Computed values

[HSE06@PBE] CuPt-ordered AlGaAs₂, under 0.5 GPa: calculated Eg^dir = 1.426 eV
[HSE06@PBE] CaSrSi [Pnma, orthorhombic]: calculated Eg^dir = 0.886 eV
[HSE06 hybrid DFT] Ga₂AlInAs₂P₂ [Pm, monoclinic]: calculated Eg^dir = 1.755 eV
[r²SCAN0] Ti₂SnSrO₆ [P4/mmm, tetragonal], lattice fixed to that of SrSnZr₂O₆: calculated Eg^dir = 3.801 eV
[HSE06@PBE] Al₅GaAs₆ [Pmm2, orthorhombic], (001) in-plane biaxial strain of -3%: calculated Eg^dir = 2.163 eV
[PW91] alpha-cristobalite GeO₂ [P4₁2₁2, tetragonal], (110) in-plane biaxial strain of +0.8%: calculated Eg^dir = 3.475 eV [lab value: unstrained GeO2 (rutile, P42/mnm): band gap = 4.68 eV]
[r2SCAN meta-GGA] Cd8Se3Te5 [Pm], -3.6% uniaxial strain along [010], other dimensions held: calculated Eg^dir = 0.652 eV
[HSE06 hybrid DFT] MoCrO6 [Amm2], +1.5% biaxial strain in the (001) plane: calculated Eg^dir = 3.348 eV
[HSE06@PBE] InGa3Se3S [P3m1], at 1 GPa: calculated Eg^dir = 1.400 eV
[HSE06@PBE] MgK₂GeO₄ [F4̄3m, cubic], lattice fixed to that of K₂MgSnO₄: calculated Eg^dir = 3.461 eV
[HSE06@PBE] SnGeBi₄S₈ [C2/m, monoclinic]: calculated Eg^dir = 1.037 eV
[HSE06@PBE] MoWSe₄ [P6̄m2, hexagonal]: calculated Eg^dir = 1.927 eV [lab value: MoWSe4 (alloy, P63/mmc): smallest direct gap = 1.56 eV (optical absorption at room temperature)]
[GW (G0W0@PBE)] B20 OsSi: calculated Eg^dir = 0.897 eV [lab value: band gap = 0.34 eV (cubic)]
[LAK] Ti₃ZnLa₂O₁₀ [I4̄m2, tetragonal], (001) in-plane biaxial strain of -0.5%: calculated Eg^dir = 3.013 eV
[HSE06@PBE] HfSiO₄ [P2, monoclinic]: calculated Eg^dir = 6.484 eV
[HSE06@PBE] ZnCdSi₂O₆ [R3, rhombohedral]: calculated Eg^dir = 4.930 eV